Computed values

PBEsol gives In₇NP₃As₃ (R3m, rhombohedral) (remark: without LO-TO splitting) a highest phonon wavenumber at q = 0 (without LO–TO splitting) of 492 cm⁻¹.

PBEsol predicts that CuInSn (P4₂/mmc, tetragonal) has a θ_D from the mean sound velocity of 224.1 K.

mBJ predicts that AuPO₄ (gold(III) phosphate) (I4̄, tetragonal) (on the lattice of AuAsO4) has a calculated E_g^dir of 2.477 eV.

HSE06 predicts that In5P2As2Sb (I-4m2) has a calculated E_g^dir of 0.477 eV.

non-SCC DFTB (tight binding) gives beta-cristobalite silicon dioxide (I4̄2d, tetragonal) a volume of 14 A^3/atom. Measurements on SiO2 (P3221) find a volume of 12.57 Å³/atom (diffraction).

AM05 gives RbLi₂F₃ (Immm, orthorhombic) (remark: doubtful: it relaxed to a cell whose proportions differ from the given one's by over 8%) a B_0 of 43 GPa.

RS-DDH predicts that K₂HfCl₂I₄ (C2/m, monoclinic) (+2.4% uniaxial strain along [001], other dimensions held) has a calculated E_g^dir of 4.127 eV.

HSE06 predicts that Zr₂Ta₂C₃Si (Imm2, orthorhombic) (remark: doubtful: it includes the strain energy of another functional's geometry) has an enthalpy of formation of -0.5 eV/atom.

GFN1-xTB (tight binding) gives Bi₃AsSe₆ (R3m, rhombohedral) (+2% biaxial strain in the (0001) plane) a lowest optical phonon frequency at Γ (imaginary shown as negative) of -118.4 cm⁻¹.

PET-MAD-S 1.6 (machine-learned potential) predicts that Ni₂AuCd (P4/mmm, tetragonal) (-1% uniaxial strain along [100]) has a lowest optical phonon frequency at Γ (imaginary shown as negative) of 96.54 cm⁻¹.

r²SCAN+rVV10+SOC predicts that Sr₂PtZn (R3m, rhombohedral) has a volume of 32 A^3/atom.

PET-MAD-S 1.6 (machine-learned potential) predicts that Sr5Se3STe (Cm) has a polycrystalline transverse sound velocity of 2.537 km/s and a θ_D from the mean sound velocity of 265.1 K.

PET-OMat-S (machine-learned potential) predicts that VNi₂Ga₃ (P4/mmm, tetragonal) has a volume of 13 A^3/atom.

LDA predicts that Cd₄Hg₂S₃TeSe₂ (Cm, monoclinic) (remark: doubtful: it includes the strain energy of another functional's geometry) has an enthalpy of formation of -0.4 eV/atom.

PBEsol predicts that MoRhCu₄ (F4̄3m, cubic) has a directionally averaged bare plasma frequency of 3.702 eV, a (ρλ)_avg over directions of 10.88 10⁻¹⁶ Ω m², a Poisson's ratio (Voigt–Reuss–Hill average) of 0.318, a polycrystalline longitudinal sound velocity of 5.770 km/s, a polycrystalline transverse sound velocity of 2.979 km/s and a θ_D from the mean sound velocity of 431.6 K.

HSE06 predicts that Ag2GaBO4 (I-4) (+1.5% biaxial strain in the (001) plane, other dimensions held) (remark: without LO-TO splitting) has a highest phonon wavenumber at q = 0 (without LO–TO splitting) of 866 cm⁻¹.